r2SCAN+rVV10 run on melilite-type ZnBa2Ge2OS6 finished: atomic volume = 24.7 Å³ per atom; vs experimental value: volume = 24.96 Å³/atom (diffraction)
HSE06 run on Ni2CuSeO6 (P1, No. 1) (remark: without scattering by spins) finished: aa component of the lattice thermal conductivity tensor at 300 K (phonon Boltzmann equation, DFT-HSE06) = 8.43 W/(m K), lattice thermal conductivity along the b axis at 300 K from the Boltzmann transport equation with HSE06 = 7.23 W/(m K), component of the lattice thermal conductivity tensor along c at 300 K (DFT-HSE06, BTE) = 7.73 W/(m K), mean lattice contribution to the thermal conductivity at 300 K with all elements monoisotopic (Boltzmann equation, HSE06) = 7.64 W/(m K), lattice thermal conductivity along the most conductive direction at 300 K from the Boltzmann transport equation with HSE06 = 8.62 W/(m K)